r2SCAN run on Nb4O5 in P42/nmc, No. 137 finished: volume = 11.9 Å^3/atom; vs observed: volume = 11.83 Å³/atom (diffraction)